Calculations on Co3Pd (P-6m2) with r²SCAN yield a DOS near EF (about ±0.4 eV) of 0.759 states/eV per atom, an electron spin polarization in an energy window around EF of -66.22 % and a maximum site-projected spin moment of 1.906 μB.
With N12-SX, we obtain for a (110) slab of NiTaO₄ (I4₁md, #109) (film thickness 4.6 Å) a maximum site-projected spin moment of 0.888 μB.
Calculations on a Re_Si center (4-fold site) in benitoite-type BaSi₄O₉ (1 in every 8 substituted) with r2SCAN+D3(BJ)-ATM yield a substitution energy E_sub of 6.9 eV.
Calculations on CeTe₂ (P4/nmm, #129) with PBEsol yield a DOS near EF (about ±0.4 eV) of 2.785 states/eV per atom, an electron spin polarization in an energy window around EF of 75.54 % and a maximum site-projected spin moment of 0.859 μB. In the lab, it shows an ordered moment of 0.98 μB (for Ce, neutron powder diffraction).
Calculations on a Ga_Si center (next to 6 Pt and 3 Ti) in Ti₃Pt₄Si₄ (C2/m, #12) (1 in every 12 substituted) with HSE06 yield a DOS near EF (about ±0.4 eV) of 0.305 states/eV per atom.
With HSE06, we obtain for a (110) slab of Ti₃NbRu₄ (P4/mmm, #123) (film thickness 10.8 Å) a DOS near EF (about ±0.2 eV) of 0.460 states/eV per atom.
With WC, we obtain for Y₂InP (R3̄m, #166) a DOS near EF (about ±0.4 eV) of 0.518 states/eV per atom.
With HSE06, we obtain for a (112̄0) slab of NaMgCuF₆ (P312, #149) (film thickness 10.3 Å) a height difference between the highest and lowest nuclei in the film of 9.590 Å.
With LDA, we obtain for a (110) slab of Fe₂PtAu (P4/mmm, #123) (film thickness 3.8 Å) a magnetic moment of 1.7 μB/atom.
Calculations on a N_O center (4-fold site) in Rb₂Li₂ThO₄ (C2/m, #12) (1 in every 16 substituted) with r2SCAN+D4 (remark: doubtful: it includes the strain energy of another functional's geometry) yield a substitution energy E_sub of 5.4 eV.
With LDA, we obtain for a (110) slab of NiAlP (F4̄3m, #216) (film thickness 11.5 Å) (remark: doubtful: it includes the strain energy of another functional's geometry) a surface energy of 1.4 J/m².
Calculations on S substituting for C in Mo2PtC (P-3m1) (1 in 9) with r²SCAN yield a DOS near EF (about ±0.4 eV) of 0.718 states/eV per atom.
With HSE06, we obtain for Co₇Ga₃ (C2/m, #12) a computed bandgap energy of 0.0 eV.
With HSE06, we obtain for a neutral Hg vacancy (next to 4 Se) in CdHg3Se2Te2 (R3m) (32-atom cell) a computed widest band gap in the vicinity of the Fermi level of 0.423 eV and a computed energy of the lowest unoccupied state relative to the highest occupied state of 0.000 eV.
With r²SCAN, we obtain for GaVO₄ (Cmcm, #63) a lattice parameter a of 5.576 Å, a lattice parameter b of 8.193 Å and a lattice constant c of 6.017 Å.
With LDA, we obtain for a V_Zr⁰ center (site 1 of 2) in Zr₂GaN (R3m, #160) (28 atoms per supercell, pure elements as reference) (remark: doubtful: it includes the strain energy of another functional's geometry) an E_form of 4.0 eV.
With PBEsol, we obtain for a (010) slab of RbTlCdSe₂ (C2/m, #12) (film thickness 4.4 Å) a nearest-neighbor distance averaged over all atoms of 2.792 Å, a height difference between the highest and lowest nuclei in the film of 3.037 Å and a separation of the closest pair of atoms of 2.537 Å.
With PBEsol, we obtain for a (0001) slab of D019 MoCo₃ (P6₃/mmc, #194) (film thickness 4.0 Å) a magnetic moment of 0.5 μB/atom.
Calculations on Rh₂Co₃ (R3̄m, #166) with r²SCAN yield a DOS near EF (about ±0.2 eV) of 1.002 states/eV per atom, an electron spin polarization in an energy window around EF of -64.70 % and a maximum site-projected spin moment of 2.150 μB.
Calculations on TaWMo₂ (Immm, #71) with LDA (remark: doubtful: it includes the strain energy of another functional's geometry) yield an E_form of -0.1 eV/atom.
Calculations on a (001) film of TiCoGa2 (about 9 Å thick (on the ordered crystal's own axes), with Si for the outermost Ga) with r²SCAN yield a work function of 4.7 eV.
With HSE06, we obtain for a (100) slab of CsClF₂ (C2/m, #12) (film thickness 12.5 Å) a computed smallest direct gap of 5.812 eV.
Calculations on RuSn₂ (I4/mcm, #140) with BEEF-vdW yield a DOS near EF (about ±0.4 eV) of 0.661 states/eV per atom.
Calculations on KGeF₂Cl (P2₁/m, #11) with HSE06 yield an E_form of -2.1 eV/atom.
Calculations on a (112̄0) slab of LiNbO3-type LiReO₃ (film thickness 5.1 Å) with r²SCAN yield a surface energy of 1.3 J/m².
Calculations on ordered InP₀.₆Sb₀.₄ (C2, #5) with PBEsol yield a computed energy of the lowest unoccupied state relative to the highest occupied state of 0.073 eV.
Calculations on a (110) slab of CsKPdH₂ (I4mm, #107) (film thickness 6.0 Å) with PBEsol yield a surface energy of 0.2 J/m².
Calculations on Pd substituting for Ge in Ge2As2Te5 (P-3m1) (12.5% Pd) with rVV10 yield a computed energy of the lowest unoccupied state relative to the highest occupied state of 0.000 eV.
With BEEF-vdW, we obtain for SrSc2FeO6 (R-3) a DOS near EF (about ±0.4 eV) of 0.350 states/eV per atom, an electron spin polarization in an energy window around EF of -96.06 % and a maximum site-projected spin moment of 1.805 μB.
With HSE06, we obtain for a (110) slab of TiTa₄W₅ (P4/mmm, #123) (film thickness 6.8 Å) (remark: doubtful: it includes the strain energy of another functional's geometry) a surface energy of 3.1 J/m².
Calculations on a Re_Sb center in α-Sb₂Te₃ (1 in every 14 substituted) with r²SCAN yield a net spin magnetic moment per cell of 1.926 μB and a maximum site-projected spin moment of 1.222 μB.
Calculations on PbSnRu₂O₆ (R3, #146) with OFR2 yield a DOS near EF (about ±0.4 eV) of 0.537 states/eV per atom, an electron spin polarization in an energy window around EF of -45.72 % and a maximum site-projected spin moment of 0.772 μB.